Simulation summary

We ran r2SCAN0 on wurtzite CdTe and found that its calculated bandgap is 2.6 eV. As measured, CdTe (P63mc) has a band gap of 1.47 eV (film, UV-Vis absorption).
We ran DFT (r2SCAN) on RuIr₂NbO₈ [No. 44] (+3% [100]/[010] shear strain) and found that its calculated bandgap is 0.0 eV.
We ran HSE06@PBE on Al3AsSb2 [Imm2] (+2.4% biaxial strain in the (001) plane, other dimensions held) and found that its calculated bandgap is 1.6 eV.
We ran DFT-PBE on HfZrO4 [P21/c] and found that its calculated bandgap is 3.6 eV.
When HfNbZr₂O₈ [No. 121] is calculated with DFT-PBE, the calculated bandgap is 0.0 eV.
We ran DFT (LDA) on Fe₂Co₂PdNi₃ [No. 25] and found that its calculated bandgap is 0.0 eV.
We ran DFT-PBE on MgZn₂O₃ [No. 156] (under an applied pressure of 4 GPa) and found that its calculated bandgap is 1.4 eV. Experiment gives MgZn2O3 (alloy, P63mc) a band gap of 3.99 eV (film, optical transmission).
We ran AM05 on TaMo3 [Pmma] and found that its calculated bandgap is 0.0 eV.
When Si₂CGe [No. 187] is calculated with GFN1-xTB (tight binding), the calculated bandgap is 0.0 eV.
We ran GW (G₀W₀@PBE) on Be₃MgO₄ [No. 6] and found that its calculated bandgap is 8.2 eV.
We ran hybrid DFT (HSE06) on ZrSiC2 [P3m1] and found that its calculated bandgap is 1.3 eV.
We ran HSE03 on YIn₂AlN₄ [No. 139] and found that its calculated bandgap is 0.9 eV.
We ran GW (G₀W₀@PBE) on galena (PbS) [Fm-3m] (+1% biaxial strain in the (001) plane) and found that its calculated bandgap is 0.9 eV. Measurements on unstrained PbS (Fm-3m) find a band gap of 0.4 eV (bulk).
We ran DFT-PBEsol on Bi₂MnFeO₆ [No. 146] (-1% (0001) biaxial strain) and found that its calculated bandgap is 0.0 eV.
We ran HSE06@PBE on ZnSO4 [F-43m] and found that its calculated bandgap is 6.5 eV.
We ran hybrid DFT (HSE06) on ordered Ba₀.₅Sr₀.₅HfO₃ [No. 123] (+2% strain applied along the [010] axis) and found that its calculated bandgap is 5.1 eV.